## AgCrGeSe3 (Cmcm)
r2SCAN meta-GGA results
first-order pressure coefficient of the electronic gap: -11.7 meV/GPa
calculated bandgap volume deformation potential αV: 0.47 eV
calculated volume deformation potential of the minimum direct band gap: -0.83 eV
volume scaling exponent of the magnetic moment: 0.22
hydrostatic bulk modulus: 40.6 GPa

## orthorhombic Sr2CuF6 (No. 64)
r2SCAN meta-GGA results
first-order pressure coefficient of the electronic gap: 1.3 meV/GPa
calculated bandgap volume deformation potential αV: -0.09 eV
calculated volume deformation potential of the minimum direct band gap: -0.24 eV
volume scaling exponent of the magnetic moment: 0.04
hydrostatic bulk modulus: 72.3 GPa

## tetragonal CaCuF4 (No. 140)
r2SCAN meta-GGA results
first-order pressure coefficient of the electronic gap: -1.1 meV/GPa
calculated bandgap volume deformation potential αV: 0.10 eV
calculated volume deformation potential of the minimum direct band gap: 0.03 eV
volume scaling exponent of the magnetic moment: 0.05
hydrostatic bulk modulus: 86.8 GPa

## CaMg2(PO4)2 (P-3)
r2SCAN meta-GGA results
first-order pressure coefficient of the electronic gap: 49.2 meV/GPa
calculated bandgap volume deformation potential αV: -4.44 eV
calculated volume deformation potential of the minimum direct band gap: -4.44 eV
hydrostatic bulk modulus: 90.3 GPa

## monoclinic iron(II) iodide (No. 12)
r2SCAN+U+rVV10 results
first-order pressure coefficient of the electronic gap: -51.6 meV/GPa
calculated bandgap volume deformation potential αV: 0.96 eV
calculated volume deformation potential of the minimum direct band gap: -0.22 eV
volume scaling exponent of the magnetic moment: 0.05
hydrostatic bulk modulus: 18.6 GPa
experimental value: FeI2 (P-3m1): pressure slope of the gap = -90 meV/GPa (single crystal, 298 K, charge-transfer gap, linear fit under pressure, near-IR absorption edge)

## monoclinic BiSnF5 (No. 15)
r2SCAN meta-GGA results
first-order pressure coefficient of the electronic gap: 129 meV/GPa
calculated bandgap volume deformation potential αV: -1.62 eV
calculated volume deformation potential of the minimum direct band gap: -2.35 eV
hydrostatic bulk modulus: 12.5 GPa

## cubic lanthanum chromite
r2SCAN+U results
first-order pressure coefficient of the electronic gap: -14.0 meV/GPa
calculated bandgap volume deformation potential αV: 2.82 eV
calculated volume deformation potential of the minimum direct band gap: -1.09 eV
volume scaling exponent of the magnetic moment: 0.24
hydrostatic bulk modulus: 202 GPa
experimental value: LaCrO3 (Pnma): bulk modulus = 188 GPa (high-pressure neutron powder diffraction at room temperature)

## monoclinic C2H10N2O6P2Zn2 (No. 14)
r2SCAN+rVV10 results
first-order pressure coefficient of the electronic gap: 128 meV/GPa
calculated bandgap volume deformation potential αV: -3.16 eV
calculated volume deformation potential of the minimum direct band gap: -2.59 eV
hydrostatic bulk modulus: 24.8 GPa

## monoclinic Rb2SiH2F4 (No. 12)
r2SCAN meta-GGA results
first-order pressure coefficient of the electronic gap: 178 meV/GPa
calculated bandgap volume deformation potential αV: -4.16 eV
calculated volume deformation potential of the minimum direct band gap: -4.21 eV
hydrostatic bulk modulus: 23.4 GPa

## monoclinic Ba3SbP (No. 14)
r2SCAN+rVV10 results
first-order pressure coefficient of the electronic gap: -73.4 meV/GPa
calculated bandgap volume deformation potential αV: 1.89 eV
calculated volume deformation potential of the minimum direct band gap: 1.89 eV
hydrostatic bulk modulus: 25.7 GPa

## rhombohedral RbPd2Te3 (No. 166)
r2SCAN+rVV10 results
first-order pressure coefficient of the electronic gap: -89.7 meV/GPa
calculated bandgap volume deformation potential αV: 2.06 eV
calculated volume deformation potential of the minimum direct band gap: 2.22 eV
hydrostatic bulk modulus: 22.9 GPa

## SrO2 (Immm)
r2SCAN meta-GGA results
first-order pressure coefficient of the electronic gap: 20.4 meV/GPa
calculated bandgap volume deformation potential αV: -1.68 eV
calculated volume deformation potential of the minimum direct band gap: -1.11 eV
hydrostatic bulk modulus: 82.1 GPa

## monoclinic NbTeBr3 (No. 13)
r2SCAN+rVV10 results
first-order pressure coefficient of the electronic gap: -41.0 meV/GPa
calculated bandgap volume deformation potential αV: 0.68 eV
calculated volume deformation potential of the minimum direct band gap: 0.80 eV
hydrostatic bulk modulus: 16.6 GPa

## β-zinc metaphosphate
r2SCAN meta-GGA results
first-order pressure coefficient of the electronic gap: 68.4 meV/GPa
calculated bandgap volume deformation potential αV: -2.32 eV
calculated volume deformation potential of the minimum direct band gap: -2.48 eV
hydrostatic bulk modulus: 34.0 GPa

## C2H8Cl3CuN (P-1)
r2SCAN+rVV10 results
first-order pressure coefficient of the electronic gap: -21.8 meV/GPa
calculated bandgap volume deformation potential αV: 0.31 eV
calculated volume deformation potential of the minimum direct band gap: -0.03 eV
volume scaling exponent of the magnetic moment: 0.02
hydrostatic bulk modulus: 14.0 GPa

## hexagonal RbCd(CO3)F (No. 187)
r2SCAN meta-GGA results
first-order pressure coefficient of the electronic gap: 80.4 meV/GPa
calculated bandgap volume deformation potential αV: -5.38 eV
calculated volume deformation potential of the minimum direct band gap: -5.39 eV
hydrostatic bulk modulus: 66.9 GPa